compound	symmetry	theory	volume [Å³/atom]	measured
MgO	-	r²SCAN+D3	9.2	volume = 9.34 Å³/atom (296 K, diffraction)
perovskite CuF₃K	I4/mcm	DFT (r2SCAN)	13.3	volume = 13.48 Å³/atom (diffraction)
B₄O₇Sr	Pmn2₁	revPBE+D3	8.5	volume = 8.42 Å³/atom (diffraction)
orthorhombic ZnGeN2	Pna21	DFT (LDA)	11.0	volume = 11.40 Å³/atom (diffraction)
hexagonal CuS	-	BEEF-vdW	17.8	volume = 17.01 Å³/atom (diffraction)
pyrophanite (MnO₃Ti)	-	r²SCAN+U	10.9	volume = 10.89 Å³/atom (diffraction)
scheelite-type O₄SrW	-	DFT-PBEsol	14.4	-
LiSrAl3N4	P-1	DFT-PBEsol	11.4	-
ThCr2Si2-type As₂BaPd₂	I4/mmm	vdW-DF3-opt2	21.1	-
InNaO₂	R-3m	PBE0	12.4	-
GaHfPd₂	Fm-3m	r²SCAN-L	16.4	-
FeGe(OH)6	P1	MS2	7.1	-
fluorite CdF2	Fm-3m	revPBE	14.2	volume = 13.03 Å³/atom (diffraction)
D019 Mg₀.₇₅Cd₀.₂₅	-	optB86b-vdW	21.5	-
A15 Mo₃Si	Pm-3n	optB88-vdW	14.8	volume = 14.58 Å³/atom (diffraction)
Ce7Ni3	P63mc	r²SCAN+D4	24.3	-
Heusler AlNi₂Ta	-	vdW-DF2	14.1	-
YNi2B2C	I4/mmm	rev-vdW-DF2	10.8	-
Cr3Ir	Pm-3n	OFR2	12.5	volume = 12.71 Å³/atom (diffraction)
defect chalcopyrite HgGa2S4	I-4	RPBE	25.0	volume = 22.21 Å³/atom (diffraction)
CsCl-type CuSc	-	DFT (r2SCAN)	16.9	volume = 17.26 Å³/atom (diffraction)
AgBiP2Se6	R-3	BEEF-vdW	29.1	volume = 25.30 Å³/atom (293 K, diffraction)
SrGe2	P-3m1	rev-vdW-DF2	25.4	volume = 25.11 Å³/atom (diffraction)
A15 Cr₃Si	-	vdW-DF3-opt2	11.3	volume = 11.81 Å³/atom (diffraction)
B₆Ba₂H₄O₁₃	P2₁	BEEF-vdW	10.4	volume = 9.86 Å³/atom (296 K, diffraction)
β-Si₂Th	-	BLYP	21.7	volume = 20.38 Å³/atom (diffraction)
rock-salt TiN	Fm-3m	MS2	9.4	volume = 9.51 Å³/atom (diffraction)
Li(H2SeO3)(HSeO3)	Pc	SCAN	10.7	volume = 10.77 Å³/atom (diffraction)
Heusler Co₂MnSi	-	DFT (LDA)	10.4	volume = 11.09 Å³/atom (diffraction)
B27 BFe	-	MS2	7.9	volume = 8.23 Å³/atom (300 K, diffraction)
roaldite (Fe₄N)	-	revPBE	11.1	Fe4N (P-43m): volume = 10.89 Å³/atom (diffraction)
InN	-	vdW-DF3-opt2	15.7	volume = 15.39 Å³/atom (diffraction)